Simulation summary

Sb1 Ti3 in Pm3̄m
functional: r²SCAN
average volume per atom: 18 Å^3/atom
expt.: Sb1 Ti3 (Pm-3n): volume = 17.76 Å³/atom (diffraction)

Al1 Li1 O4 Si1 in Pc
functional: r²SCAN
ε(0): 5
expt.: Al1 Li1 O4 Si1 (β-eucryptite): static permittivity = 5.5 (ceramic, 99% dense, sintered with 3% Li2O-GeO2 glass)

Li3Fe3Te2O12 in P1
functional: r²SCAN
density: 5.05 g/cm3
decomposition energy ΔEd (compound minus competing phases): 40 meV per atom
atomization energy per atom: 4.45 eV per atom

As1 Be1 Ni4 in P4/nmm
functional: r²SCAN
heat of formation: -0.2 eV per atom

NbReNi2B2 in Pmn21
functional: PBE
average volume per atom: 11 Å^3/atom

LiMnPO₄·3H₂O in P31c
functional: r2SCAN+U+rVV10
average volume per atom: 8 Å^3/atom

Cu1 Li5 O3 in C2/m
functional: HSE06
calculated minimum direct energy gap: 3.42 eV

F12 Mn1 Sb2 in P1̄
functional: PBE
average volume per atom: 17 Å^3/atom
expt.: volume = 14.37 Å³/atom (diffraction)